compound  space group  case  theory  remark  result  experimental value
Ni3Sn-type Mn3Sn  -  Au atom occupying a Sn lattice site, 1 out of 6  DFT (PBEsol)  -  energy of substitution 0.68 eV  -
V11Ir(001) surface  Immm  thickness t = 6.2 Å  HSE06 hybrid DFT  -  DOS near EF (about ±0.2 eV) 0.946 states/eV per atom  -
In5Ga2AsSb6  Cm  Al atom occupying a Ga lattice site (next to 1 As and 3 Sb), 1 out of 6  PBE0  -  calculated widest band gap in the vicinity of the Fermi level 0.327 eV; calculated energy of the lowest unoccupied state relative to the highest occupied state 0.327 eV  -
chalcopyrite-type CuPN2  -  B atom occupying a P lattice site, 1 out of 8  DFT (PBEsol)  -  cell spin magnetic moment 2 μ_B; highest spin moment of any atom 0.217 μ_B  -
PtS2Cl2  C2/m  -  evGW0@r2SCAN  -  calculated energy gap 1.82 eV  -
Pd2AuAl  P4/mmm  -  mBEEF  -  DOS near EF (about ±0.4 eV) 0.308 states/eV per atom  -
tetradymite-type Sb2SeTe2  -  Ti atom occupying a Sb lattice site, 1 out of 14  r2SCAN0  doubtful  calculated widest band gap in the vicinity of the Fermi level 0.762 eV; calculated energy of the lowest unoccupied state relative to the highest occupied state 0.762 eV; cell spin magnetic moment 1 μ_B  undoped Sb2SeTe2 (R-3m): band gap 0.34 eV (296 K, optical transmission)
In3Ga3Al2P8  Pm  -  r2SCAN meta-GGA  -  cell length a 6.905 angstrom; b 3.977 angstrom; lattice constant c 13.21 angstrom  -
RhSb  -  (001) film, t ≈ 10 Å, outermost Sb atoms replaced with As  HISS  doubtful  DOS near EF (about ±0.2 eV) 0.323 states/eV per atom  -
Sr2MnGe2O7  P-421m  -  HSE06 hybrid DFT  -  calculated widest band gap in the vicinity of the Fermi level 3.164 eV; calculated energy of the lowest unoccupied state relative to the highest occupied state 3.164 eV; highest spin moment of any atom 4.245 μ_B  band gap 3.5 eV (powder, diffuse reflectance), ordered moment 3.99 μB (for Mn, 2.5 K, neutron powder diffraction)
Sr4YSe5  I4/m  Zr atom occupying a Sr lattice site, 1 out of 16  DFT (PBEsol)  -  DOS near EF (about ±0.4 eV) 0.247 states/eV per atom  -
InTe  Fm-3m  As substituting for In, 12.5% As  WC  -  DOS near EF (about ±0.4 eV) 0.443 states/eV per atom  -
TaTi3Si2Ge2  Pmm2  Nb substituting for Ta, 1 in 4  DFT-LDA  -  DOS near EF (about ±0.4 eV) 0.599 states/eV per atom  -
IrCoZn6  Pmm2  Mg atom occupying a Zn lattice site (site 1 of 4), 1 out of 24  r2SCAN meta-GGA  -  cell length a 4.230 angstrom; b 5.259 angstrom; lattice constant c 4.743 angstrom; average distance from the dopant site to its 12 nearest neighbors 2.702 angstrom; ΔV_atom/V_atom 0.782 %  -
Fe2TlS2  I4/mmm  neutral S on the Tl site, 25-atom supercell, referenced to the pure elements  DFT-LDA  doubtful: it includes the strain energy of another functional's geometry  defect formation enthalpy ΔHf 0.29 eV  -
Ba2CdS3  Pnma  -  DD-RSH-CAM  -  calculated widest band gap in the vicinity of the Fermi level 3.782 eV; calculated energy of the lowest unoccupied state relative to the highest occupied state 3.782 eV  -